Calculated properties

MACE-MPA-0 (machine-learned potential) gives Mn₂Fe₃Co₃ [Pmm2] (uniaxially strained by +1.2% along [100]) an energy relative to the unstrained structure of 0.482 meV atom⁻¹ and a uniaxial stress (tension positive) of 0.884 GPa. LDA predicts that Ba2ZrTiO6 [P4/mmm] (remark: doubtful) has a conduction-band effective mass of 0.67 m0. PBEsol predicts that W2Mo5N7 [P-6m2] (+1% biaxial strain in the (0001) plane) has a cell volume per atom of 10.1 Å³ per atom. PET-OMAD-S (machine-learned potential) gives CsCl-type MgAg (uniaxially strained by +3% along [110]) an energy relative to the unstrained structure of 3.352 meV atom⁻¹ and a uniaxial stress (tension positive) of 2.128 GPa. rigid-ion Morse (force field) gives ordered Sn₀.₅Si₀.₅O₂ [P3̄m1] (remark: without LO-TO splitting) a highest optical phonon frequency at Γ of 1100 cm^-1. HSE06@PBE gives baddeleyite-type hafnium dioxide a theoretical minimum vertical band gap of 5.991 eV. Measurements on HfO2 (P21/c) find a smallest direct gap of 5.61 eV (monoclinic, powder, 300 K, diffuse reflectance). PBEsol gives ordered NbSe₀.₅S₀.₅ [P6̄m2] a density of 7.627 g/cm^3, an avg. NN distance r_NN of 2.525 Å, an a of 3.309 Å, a c lattice constant of 6.816 Å and a mean distance between the niobium site and the 6 closest atoms of 2.561 Å. PBEsol gives NaLiSnMoO₆ [R3] a cell volume per atom of 11.2 Å³ per atom. PBE predicts that Nb [Fm-3m] has a cell volume per atom of 18.7 Å³ per atom. As measured, Nb (Im-3m) has a volume of 18.56 Å³/atom (diffraction). GFN1-xTB (tight binding) predicts that RuCoNi₂Si₈ [Cmmm] (remark: without LO-TO splitting) has a highest optical phonon frequency at Γ of 335 cm^-1. PBE gives TiS [P63/mmc] (+1% uniaxial strain along [0001], other dimensions held) an avg. NN distance r_NN of 2.491 Å, a shortest Ti nearest-neighbour distance of 2.491 Å and a maximum distance from Ti to its first-shell neighbors of 2.491 Å. PBEsol gives Sr₃HfTi₂O₉ [P4/mmm] (uniaxially strained by +1.2% along [001]) a cell volume per atom of 12.6 Å³ per atom.